Simulation summary

Within DFT (PBEsol), AsBi3Nb3Ta [No. 25] (+2.4% axial strain in the [010] direction) (remark: without LO-TO splitting) is found to have a highest optical phonon frequency at Γ of 241 cm-1.
Within r2SCAN meta-GGA, Ru2VZn [No. 123] (remark: without LO-TO splitting) is found to have a highest optical phonon frequency at Γ of 272 cm-1.
Within DFT (PBEsol), Ga2PoSe4 [No. 87] (remark: without LO-TO splitting) is found to have a highest optical phonon frequency at Γ of 280 cm-1.
Within r2SCAN meta-GGA, AlCaCoSi2 [No. 119] (remark: without LO-TO splitting) is found to have a highest optical phonon frequency at Γ of 440 cm-1.
Within HSE06 hybrid DFT, HfZn5 [Cmmm] (remark: without LO-TO splitting) is found to have a highest optical phonon frequency at Γ of 194 cm-1.
Within DFT (PBEsol), IrAsTe [Pmn21] (+2% biaxial strain in the (100) plane) (remark: without LO-TO splitting) is found to have a highest optical phonon frequency at Γ of 255 cm-1.
NTi2Zn MAX phase was studied in PET-MAD-S 1.6 (machine-learned potential) (remark: without LO-TO splitting), where its highest optical phonon frequency at Γ equals 614 cm-1.
Within r2SCAN meta-GGA, IrNbSi [No. 216] (remark: without LO-TO splitting) is found to have a highest optical phonon frequency at Γ of 286 cm-1.
Within HSE06 hybrid DFT, AsCa2Mg2P3Sr2 [No. 8] (sheared by +0.75% between the [001] and [010] axes) (remark: without LO-TO splitting) is found to have a highest optical phonon frequency at Γ of 344 cm-1.
AsGaInN [No. 160] (under biaxial strain of -3% in the (0001) plane) was studied in DFT (PBEsol) (remark: without LO-TO splitting), where its highest optical phonon frequency at Γ equals 553 cm-1.
Al4As6GaIn [No. 156] was studied in DFT (PBEsol) (remark: without LO-TO splitting), where its highest optical phonon frequency at Γ equals 373 cm-1.
Within HSE06 hybrid DFT, MnP-type PdSi (-3% (001) biaxial strain, out-of-plane dimension fixed) (remark: without LO-TO splitting) is found to have a highest optical phonon frequency at Γ of 429 cm-1.
HgPdTi4 [No. 123] was studied in HSE06 hybrid DFT (remark: without LO-TO splitting), where its highest optical phonon frequency at Γ equals 316 cm-1.
NbMoSi2 [Imm2] was studied in DFT (PBEsol) (remark: without LO-TO splitting), where its highest optical phonon frequency at Γ equals 414 cm-1.
Within DFT (PBEsol), Br6CdCsY [No. 149] (remark: without LO-TO splitting) is found to have a highest optical phonon frequency at Γ of 203 cm-1.
Mo3S2Se6Sn [No. 156] was studied in rVV10 (remark: without LO-TO splitting), where its highest optical phonon frequency at Γ equals 400 cm-1.
CaScCu2Si2 [P-3m1] was studied in DFT (PBEsol) (remark: without LO-TO splitting), where its highest optical phonon frequency at Γ equals 342 cm-1.
Ru2W [No. 2] was studied in HSE06 hybrid DFT (remark: without LO-TO splitting), where its highest optical phonon frequency at Γ equals 247 cm-1.
Within r2SCAN meta-GGA, AsFe3Pt3Sb2 [No. 174] (constrained to the Fe3Ni3Sb2As lattice) (remark: without LO-TO splitting) is found to have a highest optical phonon frequency at Γ of 351 cm-1.
CaZn2TeO6 [R3] was studied in r2SCAN+D3(BJ) (remark: without LO-TO splitting), where its highest optical phonon frequency at Γ equals 725 cm-1.
Within rVV10, Ga2GeTe4 [No. 166] (remark: without LO-TO splitting) is found to have a highest optical phonon frequency at Γ of 167 cm-1.
Within HSE06 hybrid DFT, Ga4AlP4Sb [Imm2] (remark: without LO-TO splitting) is found to have a highest optical phonon frequency at Γ of 438 cm-1.
Within PET-OMAD-S (machine-learned potential), AsNbP [No. 12] (remark: without LO-TO splitting) is found to have a highest optical phonon frequency at Γ of 359 cm-1.
Within MACE-MPA-0 (machine-learned potential), ilmenite-type CaO3Sn (-3% axial strain in the [11-20] direction) (remark: without LO-TO splitting) is found to have a highest optical phonon frequency at Γ of 590 cm-1.
Fr4Sb2Zn [No. 166] was studied in DFT (PBEsol) (remark: without LO-TO splitting), where its highest optical phonon frequency at Γ equals 274 cm-1.
Au3Cu [I4/mmm] (-2.4% biaxial strain in the (100) plane) was studied in PET-OMAD-S (machine-learned potential) (remark: without LO-TO splitting), where its highest optical phonon frequency at Γ equals 172 cm-1.
HP1-S2Si (+2.4% uniaxial deformation along [010], cell otherwise fixed) was studied in PET-OMat-S+D3(BJ) (machine-learned potential) (remark: without LO-TO splitting), where its highest optical phonon frequency at Γ equals 593 cm-1. In the lab, unstrained S2Si (bulk chain structure of edge-sharing tetrahedra, Ibam) shows a highest zone-centre phonon of 630 cm⁻¹ (Raman).
Within DFT (PBEsol), Al3As4B2Sb [No. 160] (remark: without LO-TO splitting) is found to have a highest optical phonon frequency at Γ of 634 cm-1.
Within DFT (PBEsol), CdGaNaTe3 [No. 8] (remark: without LO-TO splitting) is found to have a highest optical phonon frequency at Γ of 218 cm-1.
Within r2SCAN meta-GGA, CrMo2Ta3 [No. 123] (remark: without LO-TO splitting) is found to have a highest optical phonon frequency at Γ of 269 cm-1.
Within HSE06 hybrid DFT, TiAl3-type InPd3 (+1.5% axial strain in the [110] direction) (remark: without LO-TO splitting) is found to have a highest optical phonon frequency at Γ of 199 cm-1.
Ga2Se2Te [No. 109] (under biaxial strain of +3% in the (100) plane) was studied in DFT (PBEsol) (remark: without LO-TO splitting), where its highest optical phonon frequency at Γ equals 278 cm-1.